DFT results

Formula, Space group, System, observed, Method, Remark, Volume per atom [Å³/atom]
Y₄Ir₇Si₆, #229, -, -, r²SCAN, -, 16.6
epsilon-Au₃In, -, -, volume = 17.98 Å³/atom (diffraction), PBEsol, -, 17.9
NbWMoSe6, P3m1, -, -, LDA, -, 19.7
BaPb₂Ta₂O₈, #160, -, -, r²SCAN, -, 17.1
La₂Zr₂O₇, #12, -, La2Zr2O7 (Fd-3m): volume = 14.26 Å³/atom (diffraction), SCAN+rVV10, -, 17.9
MgAg2GeSe4, Fmm2, -, -, r²SCAN, -, 25.8
Ti₅VAg₈, #65, biaxially strained by +2.4% in the (001) plane, -, SevenNet-0 (machine-learned potential), not the ground state, 17.8
W₂GeSi₃, #8, -, -, PET-OMAD-S (machine-learned potential), -, 13.8
NaAg3HfTe4, P-43m, +0.8% uniaxial strain along [001], -, PBEsol, -, 31.2
In₆TeSe₂S₃, #156, -3% uniaxial strain parallel to [112̄0], -, rev-vdW-DF2, -, 28.8
NiCu₆, #12, -1.5% uniaxial strain parallel to [010], -, r²SCAN+rVV10, -, 11.1
ZrMo₂S₈, #164, -, -, r²SCAN+D3(BJ), -, 25.1
Ta₇Mo, #123, biaxially strained by -1% in the (001) plane, -, optPBE-vdW, -, 17.8
In3GaSb4, I-42m, -, -, MS1, -, 33.5
Ti₂Ni₆B, #225, -, -, PET-OMat-S (machine-learned potential), -, 11.3
La₂PdAs₂, #194, biaxially strained by +3% in the (0001) plane, -, r²SCAN, -, 26.3
Co₇Ag, #42, biaxially strained by +1% in the (001) plane, -, MACE-MPA-0 (machine-learned potential), -, 12.0
Ge₂Sn₃C₃, #6, -, -, r²SCAN, -, 17.9
Hf₄Ni₄BiSb₃, #42, -, -, rVV10, -, 21.9
2H-TaS2, P63/mmc, -0.5% biaxial strain in the (0001) plane, unstrained TaS2 (P63/mmc): volume = 19.18 Å³/atom (diffraction), r²SCAN+D3(BJ), -, 19.1
Al3NbMo4, P4/mmm, -1.5% biaxial strain in the (100) plane, -, PET-OMat-S (machine-learned potential), -, 15.6
PdSn₃, #64, biaxially strained by +0.5% in the (001) plane, unstrained PdSn3 (Cmce): volume = 22.60 Å³/atom (diffraction), PBEsol, -, 22.5
NiPtTe₁₀, #12, biaxially strained by -2% in the (001) plane, -, r²SCAN, -, 28.7
Sn5SiC4, Cm, at 8 GPa, -, PBEsol, -, 15.7
Cu₂BiScSe₄, #42, -, -, r²SCAN, -, 26.0
TiNi2, Immm, -, -, PBEsol, -, 12.0
Tl₂GeClBr₅, #107, -, -, PET-OMat-S (machine-learned potential), -, 32.1
Pt, -, -2.4% uniaxial strain parallel to [001], unstrained Pt (Fm-3m): volume = 15.09 Å³/atom (diffraction), EAM (force field), -, 15.0
BaCaSb, #129, -, -, PBEsol, -, 35.7
CF₄ phase II, -, pressurized to 4 GPa, CF4 (C2/c) at ambient pressure: volume = 13.28 Å³/atom (diffraction), LDA, -, 9.5
Cs2AgBiBr6, Fm-3m, +3% biaxial strain in the (111) plane, -, PBEsol, -, 35.9
Nb₄RuAlC₂, #187, -, -, PET-OMat-S (machine-learned potential), -, 14.5